| crystal | symmetry | case | functional | remark | result | expt. |
|---|---|---|---|---|---|---|
| anti-NiAs-type niobium mononitride | - | P_N defect, 1 in 18 | MACE-MPA-0 (machine-learned potential) | - | substitution energy 3.16 eV | - |
| HfTiCN (110) | #123 | 6.7 Å film | DFT (PBEsol) | - | N(E) within ~0.2 eV of EF 0.309 states/eV per atom | - |
| FeLa₃O₆ | #146 | - | RPBE | doubtful: it includes the strain energy of another functional's geometry | formation energy per atom -2.69 eV per atom | - |
| Ru | - | (0001) film, about 9 Å thick | DFT (PBEsol) | - | work function φ 5.27 eV | - |
| rocksalt strontium sulphide (001) | - | 11.8 Å film | HSEsol | - | computed energy gap 3.28 eV | bulk SrS (Fm-3m): band gap 4.1 eV (298 K) |
| Co | Fm-3m | neutral N interstitial, 27-atom cell, from the pure elements | DFT (PBEsol) | - | ΔEf -0.01 eV | - |
| altaite (lead(II) telluride) | - | (001) slab, 19.3 Å film | SCAN | doubtful: it includes the strain energy of another functional's geometry | surface energy 0.20 J m-2 | - |
| SiGe₇ | #8 | Geᵢ (q = 0) defect, 32-atom cell | DFT (PBE) | - | max. displacement of host atoms 0.162 angstrom | - |
| BiAu₃ (100) | #59 | 9.1 Å film | DFT (PBEsol) | - | computed energy gap 0.00 eV | - |
| Ta3Nb2VN6 | P321 | - | DFT (PBEsol) | - | N(E) within ~0.4 eV of EF 0.161 states/eV per atom; formation energy referenced to the P321 phases of TaNbN₂ and TaVN₂ -1.901 meV/atom | - |
| ZnSnSeTe | #160 | - | PET-OMAD-S (machine-learned potential) | - | V/N 24.3 Å3/atom | - |
| RbCsGeF₆ (110) | #216 | 12.7 Å film | HSE06@PBE | - | E_vac − E_VBM 9.95 eV | - |
| Al₂PSb (112̄0) | #160 | 14.4 Å film | r2SCAN+D3(BJ) | - | computed energy gap 0.65 eV | - |
| GeSi₅C₅Sn | #156 | V_C (q = 0) defect (site 3 of 5), 36-atom cell, from the pure elements | PET-OMAD-S (machine-learned potential) | - | ΔEf 2.71 eV | - |
| L12 TiNi3 | Pm-3m | - | DFT (PBEsol) | - | V/N 11.2 Å3/atom | TiNi3 (P63/mmc): volume 11.67 Å³/atom (diffraction) |
| alpha-cristobalite silicon dioxide (001) | #92 | 5.3 Å film | hybrid DFT (HSE06) | - | computed energy gap 4.97 eV | bulk SiO2 (phase not stated): band gap 9.0 eV (300 K) |
| cubic cesium lead tribromide | #221 | - | DFT (r2SCAN) | - | V/N 41.8 Å3/atom | volume 40.45 Å³/atom (diffraction) |
| tungsten telluride | - | free-standing 2D crystal | DFT (LDA) | - | computed maximum bandgap in the neighbourhood of the Fermi energy 1.216 eV; computed gap between the highest occupied and lowest unoccupied levels 1.216 eV | - |
| C₃Si₇ | #44 | - | DFT (PBE) | - | V/N 13.7 Å3/atom | - |
| MoW₃S₅Se₃ | #8 | - | PBE+D3(BJ) | - | unit cell dimension a 25.41 angstrom; unit-cell parameter b 3.198 angstrom; unit cell dimension c 5.535 angstrom | - |
| chromium monosilicide (001) | #198 | 9.1 Å film | DFT (PBEsol) | doubtful | N(E) within ~0.2 eV of EF 1.006 states/eV per atom | - |
| GaNaTe₂ (101) | #140 | 13.0 Å film | DFT (r2SCAN) | - | electron affinity (EA) 4.10 eV | - |
| CuPt-ordered Ga2AsSb | R3m | neutral As-on-Sb antisite, 28-atom cell, from the pure elements | DFT (PBEsol) | doubtful: it includes the strain energy of another functional's geometry | ΔEf -0.35 eV | - |
| MgSiN2 | R-3m | (11-20) surface, 7.1 Å film | DFT (LDA) | - | electron affinity (EA) 3.05 eV | - |
| InY₂N₃ | #71 | V_Y (q = 0) defect, 30-atom cell, from the pure elements | DFT (PBE) | - | ΔEf 8.42 eV | - |
| aluminium chloride | #12 | free-standing 2D crystal, 1 layer | rSCAN | - | E_vac − E_VBM 8.33 eV | - |
| β-LiAl | Fd-3m | (110) surface, 11.2 Å film | DFT (PBE) | - | work function φ 4.03 eV | - |
| ZrLaBr₂ | #160 | free-standing 2D crystal, 3 layers | vdW-DF-C09 | - | N(E) within ~0.2 eV of EF 1.134 states/eV per atom | - |
| MoSiC2 | P63mc | - | DFT (PBE) | - | lowest Γ-point phonon frequency excluding acoustic modes (imaginary reported as negative) 79.42 cm^-1 | - |
| Li₈SiGeO₈ | #38 | - | MS2 | doubtful: it includes the strain energy of another functional's geometry | formation energy referenced to the Cmcm phases of Li₄GeO₄ and Li₄SiO₄ 1.537 meV/atom | - |
| HgMgS₂ (110) | #123 | 13.6 Å film | DFT (PBE) | - | N(E) within ~0.2 eV of EF 0.207 states/eV per atom | - |
| 3C-silicon carbide | #216 | - | SevenNet-l3i5 (machine-learned potential) | - | formation energy per atom -0.27 eV per atom | formation enthalpy -65.3 kJ/mol (β, cubic, 298 K) |